Calculated properties

* rhombohedral SnGeSeTe (R3m), (11-20) face, 19.1 Å film: PBEsol calculated band gap Eg 0.48 eV
* monoclinic NaBS2 (P21/c): LDA calculated band gap Eg 1.98 eV
* monoclinic NbCuO3 (C2/m): HSE06 calculated band gap Eg 2.23 eV; vs experiment: NbCuO3 (phase not stated): band gap 2.0 eV (approximate)
* tetragonal Pb2TeSe (P4/mmm): PBE calculated band gap Eg 0.18 eV; vs experiment: PbSe0.5Te0.5 (alloy, Fm-3m): band gap 0.3 eV (300 K, optical gap)
* orthorhombic Ti2N2O (Cmc21), (010) face, 6.0 Å film: PBEsol calculated band gap Eg 2.16 eV
* marcasite-type RuSb2 (Pnnm), (100) face, 12.0 Å film: revPBE calculated band gap Eg 0.00 eV; vs experiment: bulk RuSb2 (marcasite, Pnnm): band gap 0.29 eV (single crystal, electrical resistivity)
* rhombohedral NiCoLa2 (R3m): PBE calculated band gap Eg 0.00 eV
* vacancy-ordered double perovskite Rb2WCl6 (Fm-3m), (111) surface, 22.7 Å film: r2SCAN+rVV10 calculated band gap Eg 0.00 eV
* TiZrSe4, 2D form: r2SCAN (remark: doubtful: so small a gap may close between the k-points) calculated band gap Eg 0.08 eV
* Sc3In2N5 (C2/m): PBE0+D3(BJ) calculated band gap Eg 3.27 eV
* PbSe, (110)-oriented film, about 13 Å thick, with Ge for the outermost Pb: LDA calculated band gap Eg 0.47 eV
* tetragonal AlLaO3 (I4/mcm), (100) face, 10.8 Å film: PBE+D3(BJ) calculated band gap Eg 3.76 eV; vs experiment: bulk AlLaO3 (R-3c): band gap 5.6 eV (single crystal, optical measurement)
* NaBiS2 (R-3m), (11-20) surface, 4.1 Å film: HSE06@PBE calculated band gap Eg 3.10 eV; vs experiment: NaBiS2 (alloy, Fm-3m): band gap 1.4 eV (nanostructure, optical absorption)
* orthorhombic tridymite (SiO2) (C2221), (110) face, 4.4 Å film: PBEsol calculated band gap Eg 5.55 eV; vs experiment: bulk SiO2 (phase not stated): band gap 9.0 eV (300 K)
* InGaSe2 (Cm), sheet, 1 layer: PBE+D3(BJ) calculated band gap Eg 1.67 eV
* tetragonal TaP (I41md), (110) face, 8.3 Å film: PBEsol calculated band gap Eg 0.00 eV; vs experiment: bulk TaP (I41md): band gap 0 eV (metallic, no gap)
* trigonal In3NP2 (P3m1), (11-20) face, 3.9 Å film: PBEsol calculated band gap Eg 1.64 eV
* MgIn5, (10-10) film, about 10 Å thick ({11-20} on the underlying hexagonal axes), with Ag for the outermost In: PBE calculated band gap Eg 0.00 eV
* tetragonal AgZn2Sr (P4/mmm), (110) face, 9.7 Å film: PBE+D3 calculated band gap Eg 0.00 eV
* monoclinic Ge3Si (C2/m): vdW-DF calculated band gap Eg 0.49 eV
* AlN, (10-10) face, 10.8 Å film: HSE06@PBE calculated band gap Eg 3.91 eV; vs experiment: bulk AlN (2H, P63mc): band gap 6.2 eV (300 K)
* Zr2NbN3 (P-3m1), (10-10) surface, 11.1 Å film: PBEsol calculated band gap Eg 0.00 eV
* trigonal SnSi5 (P3m1), (11-20) face, 4.0 Å film, hydrogen-capped: HSEsol calculated band gap Eg 2.74 eV
* TaGe2 (P6222), (0001) surface, 11.4 Å film: vdW-DF-cx calculated band gap Eg 0.00 eV; vs experiment: bulk TaGe2 (C40, P6222): band gap 0 eV (a metal, no gap)